| crystal | symmetry | system | theory | remark | result | experiment |
|---|---|---|---|---|---|---|
| diamond (carbon) | - | (111)-plane biaxial strain: -0.5% | non-SCC DFTB (tight binding) | - | energy relative to the unstrained cell 1.228 meV/atom; mean in-plane stress, positive in tension -7.016 GPa | - |
| TaW3Mo2N6 | P3m1 | (0001)-plane biaxial strain: +1.6% | DFT-PBEsol | - | density of states within about 0.4 eV of the Fermi level 0.503 states/eV per atom; energy relative to the unstrained cell 10.69 meV/atom; mean in-plane stress, positive in tension 10.44 GPa | - |
| MgCd3Zn2O6 | P3m1 | +2.25% shear, axes [11-20] and [1-100] | DFT-PBE | - | mean distance to the nearest neighbour 2.060 Å; shortest distance from Cd to its first shell of neighbours 2.182 Å; longest distance from Cd to its first shell of neighbours 2.240 Å | - |
| Ga2TeS | Ima2 | (001)-plane biaxial strain: -1.5% | DFT-PBE | - | energy relative to the unstrained cell 1.588 meV/atom; mean in-plane stress, positive in tension -0.626 GPa | - |
| VTa3Si4 | Pmm2 | - | DFT-PBE | - | density of states within about 0.2 eV of the Fermi level 0.419 states/eV per atom | - |
| Mg2Zn3O5 | Imm2 | (001)-plane biaxial strain: +0.5% | MACE-MPA-0 (machine-learned potential) | - | energy relative to the unstrained cell 0.207 meV/atom; mean in-plane stress, positive in tension 0.532 GPa | - |
| VCrH | Cm | (001)-plane biaxial strain: +1.5% | DFT-PBE | - | longest distance from Cr to its first shell of neighbours 1.749 Å; strain normal to the (001) plane -1.380 % | - |
| KAuSeO6 | P312 | - | MS2 | - | calculated band gap 1.86 eV | - |
| zinc manganite | Imma | (001)-plane biaxial strain: -1% | PET-OMat-S (machine-learned potential) | - | volume 11.3 Å³ per atom | unstrained ZnMn2O4 (I41/amd): volume = 10.80 Å³/atom (diffraction) |
| BaSrZr2O6 | Pmm2 | - | rigid-ion Morse (force field) | doubtful | volume 14.6 Å³ per atom | - |
| ScInYN3 | P-3m1 | - | DFT (r2SCAN) | - | calculated band gap 0.99 eV | - |
| WMo3SeTe7 | P3m1 | - | rev-vdW-DF2 | - | volume 24.7 Å³ per atom | - |